Q: What does GFN1-xTB (tight binding) give for SnSi5 (I-4m2)?
A: The shear modulus (Hill average) is 36.69 GPa, the Young's modulus (Hill average) is 95.64 GPa, the elastic constant C11 is 138.2 GPa, the elastic constant C12 is 40.50 GPa, the elastic constant C13 is 63.04 GPa and the elastic constant C33 is 120.0 GPa.

Task: estimate the MACE-MPA-0 (machine-learned potential) result for NbTaN2 (Imm2).
Answer: shear modulus (Hill average) 172.7 GPa, Young's modulus (Hill average) 453.9 GPa, Poisson's ratio (Hill average) 0.314, longitudinal speed of sound in a polycrystal 7.451 km/s, transverse speed of sound in a polycrystal 3.878 km/s and elastic Debye temperature 582.5 K

Experimentally, Fe2Ni (alloy, Fm-3m) has a Debye temperature of 372.7 K (from elastic constants, from ultrasonic elastic constants at 298 K).
Task: estimate the MEAM (force field) result for Fe2Ni (I4/mmm).
Answer: shear modulus (Hill average) 60.89 GPa, Young's modulus (Hill average) 163.6 GPa, Poisson's ratio (Hill average) 0.343, longitudinal speed of sound in a polycrystal 5.604 km/s, transverse speed of sound in a polycrystal 2.738 km/s and elastic Debye temperature 404.4 K

Task: estimate the PET-MAD-S 1.6 (machine-learned potential) result for In4AsP3 (P-43m).
Answer: shear modulus (Hill average) 28.20 GPa, Young's modulus (Hill average) 73.50 GPa, elastic constant C11 85.86 GPa, elastic constant C12 50.52 GPa, elastic constant C44 38.57 GPa and Poisson's ratio (Hill average) 0.303

Q: What does PET-MAD-S 1.6 (machine-learned potential) give for SnSi3CGe3 (Cm)?
A: The shear modulus (Hill average) is 56.21 GPa, the Young's modulus (Hill average) is 138.6 GPa, the Poisson's ratio (Hill average) is 0.233, the Vickers hardness (empirical estimate) is 8.487 GPa, the longitudinal speed of sound in a polycrystal is 5.941 km/s and the transverse speed of sound in a polycrystal is 3.505 km/s.

Q: What does DFT-r2SCAN give for Cd2SeTe (R3m)?
A: The shear modulus (Hill average) is 14.67 GPa, the Young's modulus (Hill average) is 39.72 GPa, the energy relative to the P3m1 structure is -1.41 meV/atom, the Poisson's ratio (Hill average) is 0.354 and the longitudinal speed of sound in a polycrystal is 3.406 km/s.

Task: estimate the r2SCAN+rVV10 result for AlInSc2N4 (Cmmm).
Answer: shear modulus (Hill average) 151.3 GPa, Young's modulus (Hill average) 368.1 GPa, Poisson's ratio (Hill average) 0.216, longitudinal speed of sound in a polycrystal 8.748 km/s and transverse speed of sound in a polycrystal 5.265 km/s

Q: What does MACE-MPA-0 (machine-learned potential) give for SnPb6AlZr10 (P-31m)?
A: The shear modulus (Hill average) is 60.37 GPa, the Young's modulus (Hill average) is 152.7 GPa, the elastic constant C11 is 204.3 GPa, the elastic constant C12 is 78.97 GPa, the elastic constant C13 is 59.95 GPa and the elastic constant C33 is 172.1 GPa.